DFT results

PBE+D3(BJ) gives an ultrathin sheet of ordered InSe₀.₅S₀.₅ (P-3m1) (3-layer-thick film) a computed E_g (direct) of 1.065 eV.
DFT-PBEsol predicts that a Sb substitutional on Mg (site 2 of 2) in ordered Mg₀.₈Zn₀.₂O (R-3m) (substitution level 1/16) has a substitution energy of 7.8 eV.
DFT-PBE predicts that ZrPbH₃ (Cmcm) has a mass per unit volume of 7.680 g cm⁻³, a mean nearest-neighbour (NN) spacing of 1.984 Å, a unit-cell edge length a of 3.793 Å, a cell parameter along the b axis of 11.79 Å, a length of lattice vector c of 5.829 Å and an average nearest-neighbor distance around Pb (CN = 2) of 2.013 Å.
DFT (LDA) gives NiAl (R-3m) a near-Fermi-level density of states (DOS, window half-width ≈ 0.2 eV) of 0.395 states/eV per atom and a Fermi-surface average of v_F of 6.415 10⁵ m/s.
PW91 gives 2H-Si a volume of 21 Å³/atom. In experiments on Si (Fd-3m), the volume is 20.02 Å³/atom (300 K, diffraction).
PET-OMAD-S (machine-learned potential) gives ordered Sn₀.₂₅Si₀.₇₅S₂ (C2) a bulk modulus of 19 GPa.
DFT (LDA) predicts that a (100)-oriented surface of orthorhombic NiGe (10.6 Å thin film) has a WF of 4.6 eV.
PBE+D3(BJ) predicts that neutral antisite S on the W sublattice in WTiS₂Te₂ (P-6m2) (relative to the pure elements, supercell of 24 atoms) has a formation energy E_f of 1.5 eV.